First-principles data

formula & symmetry & system & theory & remark & result & experiment \\
\hline
ThK2Cl6 & #147 & - & r²SCAN+rVV10 & - & crystal density 3.32 g/cc; ΔE vs. competing phases -1 meV atom⁻¹; cohesive energy E_c 4.25 eV atom⁻¹ & - \\
CoFe2V & #225 & - & GGA-PBE & - & net magnetic moment μ 1.2 Bohr magnetons per atom & - \\
Ir3MoLi3 & #156 & spin-unpolarized & r²SCAN & - & crystal density 11.34 g/cc; cohesive energy E_c 4.71 eV atom⁻¹; DOS at the Fermi level 0.68 per eV per atom & - \\
B-type Pr2O3 & - & - & HSE & 4f levels left out & calculated band gap 5.0 eV & Pr2O3 (phase not stated): band gap = 3.9 eV \\
InAgTe2 & #122 & - & HSE & - & calculated band gap 1.0 eV & band gap = 0.96 eV \\
Ta3Ba2KO10 & #38 & - & HSE & - & calculated band gap 3.2 eV & Ta3Ba2KO10 (phase not stated): band gap = 3.5 eV (powder) \\
AlB4O6N & #174 & - & HSE & - & calculated E_g (direct) 6.99 eV & - \\
Sn2NdSb2 & #129 & - & r²SCAN+rVV10 & 4f moments left out & net magnetic moment μ 0.0 Bohr magnetons per atom & - \\
Co4Ti3Si4 & #71 & - & GGA-PBE & - & G 99 GPa; Young's modulus of elasticity 252 GPa & - \\
YLiTe2 & #62 & - & r²SCAN & - & V/N 29 Å³ per atom & - \\
CsCoFeO4 & I-4 & transition: Curie & r²SCAN linear response & - & linear-response Curie–Weiss temperature Θ_CW -2228 K; magnon bandwidth from linear-response theory 306 meV & - \\
BaMgPoTe & I212121 & - & HSEsol & - & net magnetic moment μ 0.0 Bohr magnetons per atom & - \\
CuNd2O4 & #64 & - & r²SCAN & - & bulk modulus B_0 147 GPa & - \\
CoAg2I4 & #121 & - & r²SCAN+U+rVV10 & - & spin polarisation of the current along its most favourable direction 0.0 %; maximum altermagnetic splitting ΔE_max 0.00 eV; average altermagnetic (AM) splitting of opposite-spin bands 0.000 eV & - \\
GaPO4 & #5 & - & r²SCAN & - & crystal density 2.67 g/cc; cohesive energy E_c 5.21 eV atom⁻¹ & GaPO4 (P3121): density = 3570 kg/m³ \\
Nb5Zr3N2 & #129 & - & r²SCAN & - & net magnetic moment μ 0.0 Bohr magnetons per atom & - \\
Pm2O3 & C2/m & gap: HSE06, wavelength: 589, thickness: 500 & an independent-particle absorption spectrum (PBE, shifted to HSE06's gap) & 4f levels left out & calculated absorption onset relative to the band gap 0.29 eV; polarization anisotropy of the absorption onset 0.18 eV; α(589 nm) 0.00 per μm; photovoltaic efficiency limit for an absorber thickness of 500 nm 0.0 %; n(589 nm) 2.09; optical birefringence at 589 nm 0.046 & - \\
KLiS & P4/nmm & - & r²SCAN & - & crystal density 2.01 g/cc; ΔE vs. competing phases -41 meV atom⁻¹; cohesive energy E_c 3.22 eV atom⁻¹ & - \\
Mn2ScTaO6 & R3 & - & r²SCAN & - & enthalpy of formation -2.8 eV atom⁻¹ & - \\
ReP & #198 & - & GGA-PBE & - & crystal density 12.56 g/cc; ΔE vs. competing phases 82 meV atom⁻¹; cohesive energy E_c 5.95 eV atom⁻¹ & ReP (phase not stated): density = 12 g/cm³ \\
LiPN2 & I-42d & - & r²SCAN+rVV10 & - & bulk modulus B_0 148 GPa & - \\
RbPaS3 & C2/m & - & HSE & - & calculated band gap 2.8 eV & - \\
C4O2N3Cl3 & #44 & - & r²SCAN+D4 & - & calculated band gap 4.3 eV & - \\
CrCoLiO4 & #76 & - & r²SCAN & - & enthalpy of formation -1.9 eV atom⁻¹ & - \\
FeAgCl3 & #9 & - & r²SCAN+rVV10 & - & crystal density 4.36 g/cc; ΔE vs. competing phases 25 meV atom⁻¹; cohesive energy E_c 3.34 eV atom⁻¹ & - \\
SnLu2Te4 & #13 & - & r²SCAN+rVV10 & - & enthalpy of formation -1.1 eV atom⁻¹ & - \\
Mn2Be2ZnS5 & #156 & - & r²SCAN+rVV10 & - & net magnetic moment μ 0.0 Bohr magnetons per atom & - \\
cubic MnKF3 & - & - & r²SCAN+U fit to orders & - & magnon bandwidth from energy mapping 13 meV; paramagnetic Curie temperature θ_p by total-energy mapping of magnetic orders -134 K; magnon velocity v_m by energy-mapping analysis 4.7 km s⁻¹; mean-field Néel temperature T_N from energy mapping 123 K & Curie-Weiss temperature = -158 K (single crystal, Curie-Weiss fit above 200 K, magnetic susceptibility) \\
Be4LiPSe3 & #156 & - & r²SCAN & - & calculated band gap 0.1 eV & - \\
As2O3 & #43 & - & r²SCAN+rVV10 & - & enthalpy of formation -1.2 eV atom⁻¹ & As2O3 (monoclinic (claudetite), P21/c): formation enthalpy = -654.8 kJ/mol (298 K) \\
AlP3O9 & #14 & - & DD-r²SCANH & - & calculated band gap 11.4 eV & - \\
Al5NaK4Te10 & #82 & - & HSEsol & - & V/N 35 Å³ per atom & - \\